DFT results

With r²SCAN, we obtain for Ga substituting for Zn (site 4 of 6) in Zn6S5Se (space group P3m1) (1 in 18) a calculated largest E_g near the Fermi energy of 1.586 eV and a calculated HOMO-LUMO gap of 0.000 eV.

Calculations on the neutral aluminum self-interstitial (Al_i) in trigonal Ga5AlSb6 (space group P3m1, trigonal) (36-atom supercell) with GGA-PBEsol yield a calculated largest E_g near the Fermi energy of 0.306 eV and a calculated HOMO-LUMO gap of 0.000 eV.

With WC, we obtain for an iodine substitutional on sulfur (IS) in a sheet of molybdenum disulphide (MoS2) (doped with 7.14% iodine) a calculated largest E_g near the Fermi energy of 1.250 eV and a calculated HOMO-LUMO gap of 0.000 eV.

Calculations on a lanthanum substitutional on yttrium (LaY) in A-type yttria (space group P-3m1, trigonal) (substituted fraction x = 1/18) with HSE yield a calculated largest E_g near the Fermi energy of 5.745 eV and a calculated HOMO-LUMO gap of 5.745 eV. As measured, undoped Y2O3 (bixbyite, Ia-3) has a band gap of 5.5 eV.

With PBE0@PBE, we obtain for a neutral missing oxygen atom (VO) (site 8 of 8) in monoclinic Zn3Al2SnO8 (space group Cm, monoclinic) (28-atom supercell) a calculated largest E_g near the Fermi energy of 3.140 eV and a calculated HOMO-LUMO gap of 3.140 eV.

Calculations on trigonal Mg4GeSiO8 (space group P3m1, trigonal) with HSE03 yield a calculated largest E_g near the Fermi energy of 5.625 eV and a calculated HOMO-LUMO gap of 5.625 eV.

Calculations on a niobium substitutional on titanium (NbTi) in geikielite (magnesium metatitanate) (space group R-3, rhombohedral) (doped with 25% niobium) with r²SCAN+rVV10 yield a calculated largest E_g near the Fermi energy of 3.756 eV and a calculated HOMO-LUMO gap of 0.000 eV. In the lab, undoped MgTiO3 (R-3) shows a band gap of 3.7 eV (298 K).

With HSE06@PBE, we obtain for InAl2Sb3 (space group Cm) a calculated largest E_g near the Fermi energy of 1.491 eV and a calculated HOMO-LUMO gap of 1.491 eV.

With PBE+D3(BJ), we obtain for a neutral sulfur-on-indium antisite (SIn) (site 1 of 2) in hexagonal indium monosulfide (InS) (space group P-6m2, hexagonal) (32-atom supercell) (remark: doubtful: the moment doesn't fit the electron count, so bands are partly filled on this k-mesh) a calculated largest E_g near the Fermi energy of 0.798 eV and a calculated HOMO-LUMO gap of 0.000 eV. When undoped InS (orthorhombic, Pnnm) is measured, the band gap is 1.9 eV.

Calculations on HfZrO4 (space group I41/a) with PBE0 yield a calculated largest E_g near the Fermi energy of 6.723 eV and a calculated HOMO-LUMO gap of 6.723 eV.

With PBE+D3(BJ), we obtain for trigonal In2Ga2S3Se (space group P3m1, trigonal) a calculated largest E_g near the Fermi energy of 0.809 eV and a calculated HOMO-LUMO gap of 0.809 eV.

Calculations on 2H-MoSSe (space group P63mc) (under +1.5% of biaxial strain in the (0001) plane) with PBE0@PBE yield a calculated largest E_g near the Fermi energy of 1.785 eV and a calculated HOMO-LUMO gap of 1.785 eV. When MoSSe (P3m1) is measured, the optical gap is 1.78 eV (film, 1 layer, 0 K, photoluminescence of the neutral exciton).

Calculations on a neutral missing indium atom (VIn) (next to 3 As and 1 P) in trigonal In3P2As (space group P3m1, trigonal) (24-atom supercell) with RPBE yield a calculated largest E_g near the Fermi energy of 0.525 eV and a calculated HOMO-LUMO gap of 0.000 eV.

With HSE06@PBE, we obtain for monoclinic hafnia a calculated largest E_g near the Fermi energy of 5.879 eV and a calculated HOMO-LUMO gap of 5.879 eV. Experiment gives HfO2 (P21/c) a band gap of 5.9 eV.

With WC, we obtain for a tin substitutional on tantalum (SnTa) in cubic barium yttrium tantalate (Ba2YTaO6) (space group Fm-3m, cubic) (substituted fraction x = 1/4) a calculated largest E_g near the Fermi energy of 3.366 eV and a calculated HOMO-LUMO gap of 0.000 eV. When undoped Ba2YTaO6 (Fm-3m) is measured, the band gap is 4.6 eV (powder, diffuse reflectance).

Calculations on a phosphorus substitutional on sulfur (PS) (site 5 of 6) in monoclinic W3MoS6Se2 (space group Pm, monoclinic) (substituted fraction x = 1/12) with r²SCAN+rVV10 yield a calculated largest E_g near the Fermi energy of 0.686 eV and a calculated HOMO-LUMO gap of 0.000 eV.